CsAgGeF6 (P312) by DFT-PBEsol -> ΔHf -2.3 eV per atom
In2Al5P6As (R3m) by DFT-PBEsol -> ΔHf -0.4 eV per atom
orthorhombic MgPd4Zn2Ga (Cmmm, orthorhombic), 4 GPa by DFT-PBEsol -> average DOS within approximately ±0.4 eV of the Fermi level 0.293 states/eV per atom
CuAu-ordered CuInS2 (P-4m2), -1.6% biaxial strain in the (001) plane by PBE0 -> theoretical minimum direct band gap 1.307 eV, median optical transition energy 6.078 eV [observed: unstrained CuInS2 (tetragonal, I-42d): band gap = 1.5 eV (direct)]
tetragonal Ti5Co4Ag (P4/mmm, tetragonal) by SevenNet-0 (machine-learned potential) -> softest optical mode frequency at q = 0 (negative if unstable) 41.58 cm⁻¹
CrAg7 (I4/mmm) by DFT-r2SCAN (remark: not the ground state; doubtful) -> average DOS within approximately ±0.4 eV of the Fermi level 0.322 states/eV per atom
MgZrPdIn (F-43m) by DFT-r2SCAN (remark: without LO-TO splitting) -> highest optical phonon frequency at Γ 237 cm⁻¹
MgHg2Zn2Se5 (I-4m2) by PET-OMAD-S (machine-learned potential) -> ΔHf -0.6 eV per atom
trigonal TiRuBr6 (P-31m, trigonal) by rev-vdW-DF2 -> cell volume per atom 27 Å3/atom
CaK2Se2 (P-3m1), +1.6% biaxial strain in the (10-10) plane by MS0 -> E_strain 1.588 meV per atom, half-trace of the in-plane stress tensor (compression negative) 0.520 GPa
VB2 (R-3m), on the lattice of CrB2 by DFT-PBEsol -> average DOS within approximately ±0.2 eV of the Fermi level 0.166 states/eV per atom
Zr4Pt4SiGe3 (Pm) by vdW-DF2 (remark: doubtful: it includes the strain energy of another functional's geometry) -> ΔHf -0.7 eV per atom
monoclinic C3Si7 (Cm, monoclinic) by PET-OMat-S (machine-learned potential) -> θD from elastic constants 785.7 K
monoclinic EuAuAg (C2/m, monoclinic) by DFT-r2SCAN -> average DOS within approximately ±0.2 eV of the Fermi level 0.785 states/eV per atom, spin polarization near EF 65.34 %, largest atomic spin magnetic moment 6.511 μB
NiCuZn2Se4 (I-42m) by AM05 -> average DOS within approximately ±0.2 eV of the Fermi level 0.668 states/eV per atom
MgCo2AsP (Fmm2), I4mm order by HISS -> average DOS within approximately ±0.4 eV of the Fermi level 0.444 states/eV per atom
monoclinic Ba2SbTaO6 (C2/m, monoclinic) by DFT-HSE06 -> theoretical band gap 2.7 eV
rhombohedral Ta2Nb3Ti2 (R-3m, rhombohedral), in the unit cell of Ta2W3Ti2 by DFT-r2SCAN -> theoretical band gap 0.0 eV
rhombohedral Ti2VCr2N5 (R3m, rhombohedral) by PBEsol+DMFT -> maximum PM-phase persistent d-shell moment 2.227 μB, largest instantaneous d-shell magnetic moment 2.642 μB
tetragonal Mg6SnAl (P4/mmm, tetragonal) by DFT-PBEsol -> ΔHf -0.1 eV per atom
orthorhombic Li2O (lithium oxide) (Pnma, orthorhombic), [001] axis strained uniaxially by -0.75% by DFT-r2SCAN -> cell volume per atom 8 Å3/atom [observed: unstrained Li2O (Fm-3m): volume = 8.19 Å³/atom (diffraction)]
Nb7Ru (Im-3m), +3% uniaxial strain along [001] by DFT-PBEsol -> theoretical band gap 0.0 eV
orthorhombic HfO3 (Cmcm, orthorhombic) by DD-RSH-CAM -> theoretical minimum direct band gap 7.264 eV, median optical transition energy 14.44 eV
Mg4ZrNbFe2Rh8 (I4/mmm) by DFT-r2SCAN (remark: doubtful: the average over energy may be far from the value at the Fermi level itself, and can even change the other way) -> average DOS within approximately ±0.4 eV of the Fermi level 0.274 states/eV per atom, spin polarization near EF -9.27 %